Calculated properties

Calculations on orthorhombic SiO<sub>2</sub> (C222<sub>1</sub>) with non-SCC DFTB (tight binding) yield an atomic volume of 14 A^3/atom. As measured, it has a volume of 15.08 Å³/atom (diffraction).
With DFT-r2SCAN, we obtain for Cr2AlB (P63/mmc) (-0.8% uniaxial strain along [11-20]) a minimum optical phonon frequency ω<sub>min</sub> at the Γ point (imaginary modes negative) of 118.3 cm^-1.
Calculations on Rh3Pd2PtO6 (C2/m) with HSE12s yield an atomic volume of 12 A^3/atom.
With PET-OMat-S (machine-learned potential), we obtain for orthorhombic ScAgAlSn (Pmmm) a minimum optical phonon frequency ω<sub>min</sub> at the Γ point (imaginary modes negative) of 71.23 cm^-1.
With DFT-PBEsol, we obtain for cubic NiGe (P2<sub>1</sub>3) a ΔE<sub>f</sub> of -0.2 eV per atom.
With DFT-PBEsol, we obtain for orthorhombic BaSrO<sub>4</sub> (Amm2) an atomic volume of 19 A^3/atom.
With HSE03, we obtain for trigonal AgSnGaF<sub>6</sub> (P312) (-2% biaxial strain in the (11-20) plane) a calculated min. direct gap of 4.178 eV.
With r2SCAN+SOC, we obtain for tetragonal RuAl<sub>7</sub> (P4/mmm) a calculated bandgap energy of 0.0 eV.
With DFT-r2SCAN, we obtain for hexagonal CsIrSe<sub>2</sub> (P6<sub>3</sub>/mmc) an atomic volume of 25 A^3/atom.
With r2SCAN+SOC, we obtain for orthorhombic Hf<sub>4</sub>CN<sub>3</sub> (Cmmm) an atomic volume of 12 A^3/atom.
With DFT-PBEsol, we obtain for cubic Cd<sub>3</sub>ZnTe<sub>4</sub> (P-43m) an atomic volume of 32 A^3/atom.
Calculations on orthorhombic MgZnSSe (Pmm2) (+1% biaxial strain in the (001) plane) with CHGNet 0.3.0 (machine-learned potential) yield an atomic volume of 23 A^3/atom.